First-principles data

1. ScGaAl2N4 (P3m1): TASK calculated band gap 3.9 eV
2. BaAgZn₂Ga (#44): DFT (PBEsol) calculated band gap 0.0 eV
3. ZnGaAsS (#160), with the lattice vectors of CdGaAsS: r2SCAN meta-GGA calculated band gap 0.8 eV
4. Sr₂Ge₃Al (#187): DFT (PBEsol) calculated band gap 0.0 eV
5. Fr₂MoCuI₆ (#225), at a pressure of 1 GPa: BEEF-vdW (remark: not the ground state) calculated band gap 0.2 eV
6. Y6MoO12 (R-3), +1.5% shear strain between [11-20] and [1-100]: HSE06 hybrid DFT calculated band gap 3.6 eV
7. calcium ferrite-type SrIn₂O₄, biaxially strained by -3% in the (010) plane, cell otherwise fixed: HSE06 hybrid DFT calculated band gap 3.8 eV; vs expt.: unstrained SrIn2O4 (orthorhombic, Pnma): band gap = 3.67 eV (powder, diffuse reflectance)
8. InAl₄PAs₄ (#160), uniaxial strain ∥ [0001]: -1.5%: HISS calculated band gap 1.8 eV
9. Si₅C₄Ge (#82): DFT (PBEsol) calculated band gap 0.8 eV
10. Ga5AlP6 (P31m), on the lattice of Ga5AlAs6: DFT (PBEsol) calculated band gap 1.0 eV
11. Cd4BeS5 (I-4m2): r2SCAN meta-GGA calculated band gap 1.8 eV
12. TiSiC2 (R3m), +1% uniaxial strain along [0001]: DFT (PBEsol) calculated band gap 1.2 eV
13. BaSrNi₂Ru₂Ge₄ (#21), with the lattice vectors of BaCaNi₂Ru₂Ge₄: HSE06 hybrid DFT calculated band gap 0.0 eV
14. LiVSeS₂ (#8): r2SCAN meta-GGA calculated band gap 0.9 eV
15. PtAl₄Si (#166): OFR2 calculated band gap 0.0 eV
16. BaO (#216): DD-r²SCANH calculated band gap 4.7 eV; vs expt.: BaO (rocksalt, Fm-3m): band gap = 4.0 eV
17. Pd₂Si (#129): MN12-SX calculated band gap 0.0 eV; vs expt.: Pd2Si (P-62m): band gap = 0 eV (a metal, no gap)
18. BeAg₂TiSe₄ (#82): HISS+SOC calculated band gap 2.4 eV
19. Au5Tl (Cmmm): HISS calculated band gap 0.0 eV
20. Sc₂SnS₄ (#166): M08-SO (remark: doubtful: the k-points may have missed a band edge, or a crossing of bands) calculated band gap 1.9 eV
21. MgY₂O₄ (#227): HSE06 hybrid DFT calculated band gap 5.5 eV
22. HfZrO₄ (#119): DFT-LDA calculated band gap 4.0 eV
23. MgZn₂O₃ (#139): B1WC calculated band gap 3.1 eV; vs expt.: MgZn2O3 (alloy, P63mc): band gap = 3.99 eV (film, optical transmission)
24. Al₃Ga₂Sb₂As₃ (#8): HSE06 hybrid DFT calculated band gap 1.5 eV
25. Hf₂Ti₂CN₃ (#65): DFT (PBEsol) calculated band gap 0.0 eV
26. La₂PdSi₃ (#25), ε_biax = +1% in the (001) plane: optB88-vdW calculated band gap 0.0 eV
27. WMoS₄ (#187): BEEF-vdW calculated band gap 1.1 eV; vs expt.: WMoS4 (alloy, P63/mmc): band gap = 1.4 eV (photoluminescence at ambient conditions)
28. Ti₃ZnAl₂ (#65): HSE12s calculated band gap 0.0 eV
29. Rb₂O (#194): SCAN+rVV10 (remark: doubtful: it relaxed to a cell whose proportions differ from the given one's by over 8%) calculated band gap 0.3 eV
30. Ga₂AlNP₂ (#119), uniaxial strain ∥ [001]: +3%: revPBE0 calculated band gap 2.0 eV
31. Y₂O₂S (#164), with the lattice vectors of Bi₂O₂S: DFT (PBEsol) calculated band gap 2.6 eV; vs expt.: unstrained Y2O2S (P-3m1): band gap = 4.8 eV
32. ZrScAg₈ (#83): HISS calculated band gap 0.0 eV